First-principles data

HSE06 predicts that Zn2Pb3S3Te2 in R3m, No. 160 (remark: doubtful: the cells may differ in a second way, such as a distortion that only some of them made, so their differences needn't come from the stated change) has a calculated min. direct gap of 0.877 eV. SCAN predicts that NaMgCuF6 in P312 has a volume per atom of 12 Å³ per atom. HSE06 gives ZnTe in P42/mnm, No. 136 a volume per atom of 31 Å³ per atom. In the lab, ZnTe (F-43m) shows a volume of 28.22 Å³/atom (diffraction). N12 gives ordered Ti2Mo0.5W0.5Al3 in C2/m, No. 12 a calculated E_gap of 0.0 eV. HLE17 predicts that NaMg4SbBi2 in P4/mmm, No. 123 has an average electron effective mass of 0.10 m_0. PET-OMat-S (machine-learned potential) predicts that Hf3Zn2Ga in P4/mmm (remark: without LO-TO splitting) has a maximum zone-center phonon frequency (no LO-TO splitting) of 189 cm⁻¹. HISS predicts that Ir4LaSr in F-43m, No. 216 has an average DOS within approximately ±0.2 eV of the Fermi level of 0.719 states/eV per atom. HSE06 predicts that V2Ag2MgBaO8 in P-3, No. 147 has a calculated E_gap of 4.4 eV. PBEsol gives Au5PdNb2Mg4 in I4/mmm, No. 139 a volume per atom of 17 Å³ per atom. r²SCAN predicts that wurtzite AlN (shear strain of +2.25% between the [0001] and [11-20] directions) has a calculated E_gap of 4.9 eV. When unstrained AlN (2H, P63mc) is measured, the band gap is 6.2 eV (direct). SevenNet-0+D3(BJ) (machine-learned potential) predicts that ordered Mg0.25Cd0.25Zn0.5Te in Cm, No. 8 has a formation energy from the elements of -0.5 eV per atom. MACE-MPA-0 (machine-learned potential) gives MgZr3N in Pmmm (remark: without LO-TO splitting) a maximum zone-center phonon frequency (no LO-TO splitting) of 456 cm⁻¹. PET-OMat-S (machine-learned potential) predicts that ordered Sn0.5Si0.5O2 in I41/a, No. 88 has a volume per atom of 10 Å³ per atom. PET-MAD-S 1.6 (machine-learned potential) predicts that PtPdNa4H4 in Cmmm, No. 65 has a formation energy from the elements of -0.3 eV per atom. r²SCAN gives ordered Mg0.2Zn0.8S0.2Se0.8 in R3m, No. 160 a formation energy from the elements of -1.0 eV per atom. r²SCAN predicts that AlLa3O in Pm-3m, No. 221 (shear strain of +1.12% between the [110] and [001] directions) has a ⟨d_NN⟩ of 2.725 Å, a minimum first-shell distance around Al of 3.549 Å and a longest Al–X distance (X = first-shell neighbor) of 3.577 Å. PET-OMat-S (machine-learned potential) predicts that MgCd2S2Te in P3m1, No. 156 has a polycrystalline shear modulus in the Voigt-Reuss-Hill approximation of 14.16 GPa, an E_VRH of 38.41 GPa, an elastic stiffness constant C11 of 68.02 GPa, an elastic stiffness constant C12 of 33.24 GPa, an elastic stiffness constant C13 of 30.32 GPa and an elastic stiffness constant C33 of 77.19 GPa. PET-OMAD-S (machine-learned potential) gives AlSc6N7 in Immm, No. 71 ((001) plane strained biaxially by +1.6%, remaining dimensions unchanged) (remark: without LO-TO splitting) a maximum zone-center phonon frequency (no LO-TO splitting) of 679 cm⁻¹. PET-MAD-S 1.6 (machine-learned potential) predicts that LiNaCsF3 in I4mm, No. 107 (remark: doubtful: the cell and its end members may not have kept one structure) has an enthalpy of mixing ΔH_mix from the Immm end members CsNa2F3 and CsLi2F3 of 8.053 meV atom⁻¹. r²SCAN predicts that Ga4AlP2As3 in R3m has a formation energy from the elements of -0.5 eV per atom. PBEsol predicts that Ba2H2AtCl in P4mm, No. 99 has a volume per atom of 27 Å³ per atom. PBEsol predicts that CaGeTe2 in R-3m, No. 166 (3 GPa) has a calculated min. direct gap of 1.506 eV. LDA predicts that TiNiIn in P-62m has an average DOS within approximately ±0.4 eV of the Fermi level of 0.753 states/eV per atom. TPSS gives Sn4AuPd in P4/mmm, No. 123 a calculated E_gap of 0.0 eV. r²SCAN predicts that RuB2-type OsB2 (biaxially strained by +2% in the (001) plane) has a volume per atom of 9 Å³ per atom. In the lab, unstrained OsB2 (Pmmn) shows a volume of 9.14 Å³/atom (diffraction). r²SCAN predicts that Hf2SrRa2O7 in I4/mmm, No. 139 (remark: without LO-TO splitting) has a maximum zone-center phonon frequency (no LO-TO splitting) of 745 cm⁻¹. r²SCAN gives KBrCl2 in P63/mmc an average electron effective mass of 1.16 m_0. r²SCAN gives ordered CdGeAs0.5P1.5 in C2, No. 5 a formation energy from the elements of -0.2 eV per atom. PBEsol gives ordered Hg0.5Zn0.5Te in Cm, No. 8 a volume per atom of 31 Å³ per atom. PBEsol+DMFT predicts that Ag3Ni2Rh in P4/mmm, No. 123 (in the RhNi2Zn3 lattice) has a largest long-lived d-shell local moment in the paramagnetic state of 0.306 μB, a max. instantaneous d moment of 1.185 μB and a quasiparticle mass renormalization of 1.773. PBEsol predicts that TaTi2Ru in P4/mmm has a Debye temperature from elastic wave velocities of 377.1 K. LDA predicts that Sn3RhIr2Mg3 in P-62m, No. 189 (in the Mg3Ir2RhGa3 lattice) has an average DOS within approximately ±0.2 eV of the Fermi level of 0.373 states/eV per atom.